Within BEEF-vdW, the Fe4 Sn6 Y1 (001) surface (I-42m, no. 121) (slab thickness = 14.1 Å) is found to have a net magnetic moment μ of 0.76 μ_B/atom.
Within rev-vdW-DF2, As1 Sb1 (Imm2, no. 44) is found to have a volume per atom of 26.0 Å3/atom. Experimentally, As1 Sb1 (R-3m) has a volume of 25.35 Å³/atom (diffraction).
Within HSE06, Se substituting for O in MgHOF (Pnma) (1 in 8) is found to have a computed largest energy gap near the Fermi level of 4.526 eV and a computed energy separation between the highest filled and lowest empty states of 4.526 eV.
Within PBEsol, Ba1 Ir4 La8 (P-1, no. 2) is found to have a DOS within ~0.4 eV of E<sub>F</sub> of 0.901 states/eV per atom.
Within r2SCAN, Ti substituting for Hf (15-fold site) in Hf2Ni12P7 (P-6) (1 in 4) is found to have a DOS within ~0.4 eV of E<sub>F</sub> of 0.461 states/eV per atom.
The (110) surface of MgSc2Ir (P4/mmm) (8.8 Å film) was studied in r2SCAN, where its surface energy γ equals 1.17 J/m^2.
Within r2SCAN, a thin film exposing the (001) face of Al5 Ni2 (ca. 10 Å thick, outermost aluminum exchanged for gallium) is found to have a computed band gap of 0.00 eV.
Within HSEsol, the Ni1 Ti1 (100) surface (Pnma, no. 62) (slab thickness = 10.2 Å) is found to have a WF of 3.16 eV.